## NpSb in P4/mmm, #123
PBEsol+SOC results
net magnetic moment: 2.0 μB per atom

## Ti5VAlC3 in R3m, +1% uniaxial strain along [0001], other dimensions held
DFT-PBEsol results
net magnetic moment: 0.0 μB per atom

## FeCo2Ga4 in I4/mmm, #139, (001)-plane biaxial strain: -1.2%
DFT-r2SCAN results
remark: doubtful
net magnetic moment: 0.0 μB per atom

## Mn2CoSn in F-43m, #216, at p = 20 GPa
DFT-HSE06 results
remark: doubtful: the cells may be in different spin or electronic states, so their differences needn't come from the stated change
net magnetic moment: 0.5 μB per atom
experiment: Mn2CoSn (F-43m) at ambient pressure: saturation moment per atom = 0.745 μB (polycrystal, 5 K, SQUID)

## B2 CoFe
AM05 results
net magnetic moment: 2.3 μB per atom
experiment: saturation moment per atom = 2.5 μB (0 K)

## Mn7NiN2 in P4/mmm, #123
BEEF-vdW results
remark: doubtful
net magnetic moment: 0.7 μB per atom

## NiCu2Mn2O6 in R3, #146
PBEsol+SOC results
net magnetic moment: 0.2 μB per atom

## FePtSe in P-3m1, #164, keeping the FeNiSe lattice
SOGGA results
net magnetic moment: 0.9 μB per atom